DFT results

formula; space group; system; method; remark; result; experiment
Ru3YB2; P6/mmm, #191; -; r2SCAN+rVV10; -; density of states within about 0.4 eV of the Fermi level 0.641 states/eV per atom; -
TaSiC2; P3m1, #156; -; r2SCAN meta-GGA; -; formation energy 0.00 eV/atom; -
α-Sn; Fd-3m, #227; ε_[111] = -1%, uniaxial; DFT (PBEsol); without LO-TO splitting; highest zone-center phonon frequency 184 cm-1; Sn (alpha-Sn, diamond structure, Fd-3m): highest zone-centre phonon 197 cm⁻¹ (film, Raman spectroscopy)
Al; I4/mmm, #139; -; DFT (PBEsol); -; "density of states within about 0.4 eV of the Fermi level 0.395 states/eV per atom; shear modulus (Hill average) 31.96 GPa; Young's modulus (Hill average) 84.88 GPa; elastic constant C11 134.3 GPa; elastic constant C12 55.47 GPa; elastic constant C13 62.35 GPa"; "Al (Fm-3m): shear modulus 27 GPa (291 K); Al (fcc, Fm-3m): Young's modulus 68.9 GPa"
CuI; Cmcm, #63; -; revTPSS; -; formation energy 0.11 eV/atom; CuI (marshite, F-43m): formation enthalpy -67.8 kJ/mol (298 K)
tetragonal SiS2; -; under biaxial strain of -3% in the (001) plane; DFT (PBEsol); -; "shear modulus (Hill average) 20.50 GPa; Young's modulus (Hill average) 49.96 GPa; elastic constant C11 56.05 GPa; elastic constant C12 -1.31 GPa; elastic constant C13 31.51 GPa"; -
A15 SnV3; -; -; LDA (VWN); -; density of states within about 0.2 eV of the Fermi level 1.482 states/eV per atom; -
half-Heusler AlLiSi; -; 7.5 GPa; rSCAN; -; theoretical smallest direct gap 1.941 eV; -
YLaO3; P3m1, #156; 6 GPa; PET-MAD-S 1.6 (machine-learned potential); -; "mean lattice thermal conductivity at 300 K 5.892 W/(m K); lattice thermal conductivity across the c axis at 300 K 5.932 W/(m K); lattice thermal conductivity along the c axis at 300 K 5.812 W/(m K); mean lattice thermal conductivity at 300 K with a single isotope of each element 5.894 W/(m K)"; -
B1 AgBr; -; 2 GPa; DFT (PBEsol); -; bulk modulus 63 GPa; AgBr (Fm-3m) at ambient pressure: bulk modulus 40.5 GPa (300 K)
hexagonal La2O2S; P-3m1, #164; under biaxial strain of +4.5% in the (0001) plane; DFT (PBEsol); -; "energy relative to the unstrained cell 39.20 meV/atom; mean in-plane stress, positive in tension 6.740 GPa"; -
NbAlC2; R-3m, #166; -; DFT (PBEsol); -; bulk modulus 252 GPa; -
CuAl; R-3m, #166; with the lattice vectors of PtCu; DFT (PBEsol); -; "mean distance to the nearest neighbour 2.635 Å; mean distance from the Al site to its 12 nearest neighbours 2.667 Å"; -
calcite-type ScBO3; R-3c; on the lattice of InBO3; DFT (PBEsol); -; theoretical band gap 3.99 eV; -
BaSi2; R-3m, #166; -; DFT (PBE); -; "density of states within about 0.2 eV of the Fermi level 0.426 states/eV per atom; mean Fermi velocity 3.733 10⁵ m/s"; -
Pd; Fm-3m, #225; -; r2SCAN meta-GGA; doubtful; density of states within about 0.4 eV of the Fermi level 1.547 states/eV per atom; -
Nb2ZrC; P63/mmc, #194; with the lattice vectors of TiNb2C; DFT (PBEsol); -; "mean distance to the nearest neighbour 2.359 Å; mean distance from the Zr site to its 12 nearest neighbours 3.024 Å"; -
Cu2O; Pn-3m, #224; 4 GPa; r2SCAN meta-GGA; -; volume 12.5 Å³/atom; Cu2O (Pn-3m) at ambient pressure: volume 12.97 Å³/atom (diffraction)
AlB2-type VB2; P6/mmm; +1.5% uniaxial strain along [11-20], other dimensions held; r2SCAN meta-GGA; without LO-TO splitting; highest zone-center phonon frequency 920 cm-1; -
wurtzite AlN; -; -; r2SCAN meta-GGA; -; volume 10.4 Å³/atom; volume 10.43 Å³/atom (diffraction)
beta-Cu3Sb; -; -; DFT (PBEsol); -; "density of states within about 0.2 eV of the Fermi level 0.329 states/eV per atom; mean Fermi velocity 6.467 10⁵ m/s"; -
AlSrGeH; P3m1, #156; under biaxial strain of +2% in the (0001) plane; SevenNet-0 (machine-learned potential); -; "energy relative to the unstrained cell 3.887 meV/atom; mean in-plane stress, positive in tension 1.516 GPa"; -
Al4Ni3Co; Im-3m, #229; -; PET-OMat-S (machine-learned potential); -; energy of mixing from NiAl and CoAl in the Pm-3m structure 13.13 meV/atom; -
famatinite-type Ga3InN4; -; -; DFT (PBEsol); -; volume 12.3 Å³/atom; -